Crystal & Space group & Functional & Result & experimental value \\
\hline
V-Mo-Pd compound VMoPd$_{3}$ & C2/m, No. 12 & DFT-r2SCAN & maximum integrated spin magnetization within an atomic sphere 1.72 μ_B & - \\
V2RhPd3 & Pmm2 & DFT-r2SCAN & maximum integrated spin magnetization within an atomic sphere 1.45 μ_B & - \\
CsPu2Cl11 & Ibam & r2SCAN+U & maximum integrated spin magnetization within an atomic sphere 3.28 μ_B; relative energy of the lowest-lying non-altermagnetic spin structure (lowest altermagnet taken as zero) -6.0 meV per magnetic atom & - \\
BaNbB$_{2}$O$_{6}$ & R-3, No. 148 & DFT-r2SCAN & maximum integrated spin magnetization within an atomic sphere 0.49 μ_B & - \\
La-Fe-Ni compound La$_{2}$Fe$_{3}$Ni & R-3m, No. 166 & DFT-r2SCAN & maximum integrated spin magnetization within an atomic sphere 2.71 μ_B & - \\
Mn-Cu-Au compound MnCu$_{4}$Au & F-43m, No. 216 & DFT-r2SCAN & maximum integrated spin magnetization within an atomic sphere 4.24 μ_B & - \\
PbCrReO6 & P312 & r2SCAN+U & maximum integrated spin magnetization within an atomic sphere 2.37 μ_B & - \\
V-Pd-Pt compound V$_{5}$Pd$_{4}$Pt & P4/mmm, No. 123 & DFT-r2SCAN & maximum integrated spin magnetization within an atomic sphere 1.38 μ_B & - \\
Gd$_{2}$GeO$_{5}$ & C2/c, No. 15 & DFT-r2SCAN & maximum integrated spin magnetization within an atomic sphere 6.85 μ_B; relative energy of the lowest-lying non-altermagnetic spin structure (lowest altermagnet taken as zero) -0.9 meV per magnetic atom & - \\
TcHBrCl$_{6}$ & P1, No. 1 & r2SCAN+rVV10 & maximum integrated spin magnetization within an atomic sphere 1.85 μ_B & - \\
rubidium manganese fluoride Rb$_{2}$MnF$_{5}$ & P4/mmm, No. 123 & r2SCAN+U & maximum integrated spin magnetization within an atomic sphere 3.28 μ_B & ordered moment = 3.3 μB (for Mn, give or take 0.1, by neutron diffraction, on a powder) \\
CrPS$_{4}$ & C2/m, No. 12 & r2SCAN+rVV10 & maximum integrated spin magnetization within an atomic sphere 2.72 μ_B & ordered moment = 2.8 μB (for Cr, give or take 0.1, at 3 K, by neutron diffraction, on a powder) \\
sodium americium iodide Na$_{3}$AmI$_{6}$ & C2, No. 5 & r2SCAN+rVV10 & maximum integrated spin magnetization within an atomic sphere 6.04 μ_B & - \\
Pb$_{2}$CuP$_{2}$O$_{8}$ & C2/m, No. 12 & r2SCAN+U & maximum integrated spin magnetization within an atomic sphere 0.72 μ_B & - \\
magnesium zinc cobalt oxide Mg$_{6}$ZnCoO$_{8}$ & P4/mmm, No. 123 & r2SCAN+U & maximum integrated spin magnetization within an atomic sphere 2.57 μ_B & - \\
Mn-Fe compound MnFe & Pmmn, No. 59 & DFT-r2SCAN & maximum integrated spin magnetization within an atomic sphere 3.31 μ_B & - \\